Formula & Space group & Functional & Result & experiment \\
\hline
γ-copper pyrovanadate & - & DFT (r2SCAN) & linear pressure coefficient of Eg -3.7 meV/GPa; theoretical bandgap volume deformation potential αV 0.26 eV; theoretical aV (lowest direct gap) -0.53 eV; normalized volume derivative of the magnetic moment, (V/M)(dM/dV) 0.04; B 69.9 GPa & bulk modulus 67 GPa (give or take 8, at room temperature, by x-ray diffraction under pressure, on a single crystal) \\
FePtSbO6 & P-31c & r2SCAN+U & linear pressure coefficient of Eg 16.0 meV/GPa; theoretical bandgap volume deformation potential αV -2.93 eV; theoretical aV (lowest direct gap) -3.19 eV; normalized volume derivative of the magnetic moment, (V/M)(dM/dV) 0.02; B 183 GPa & - \\
LaHfTaO6 & P-31c & DFT (r2SCAN) & linear pressure coefficient of Eg 12.6 meV/GPa; theoretical bandgap volume deformation potential αV -1.68 eV; theoretical aV (lowest direct gap) -1.28 eV; B 134 GPa & - \\
cesium molybdenyl iodate (CsMoO3(IO3)) & Pna21 & DFT (r2SCAN) & linear pressure coefficient of Eg -82.1 meV/GPa; theoretical bandgap volume deformation potential αV 2.78 eV; theoretical aV (lowest direct gap) 2.78 eV; B 33.8 GPa & - \\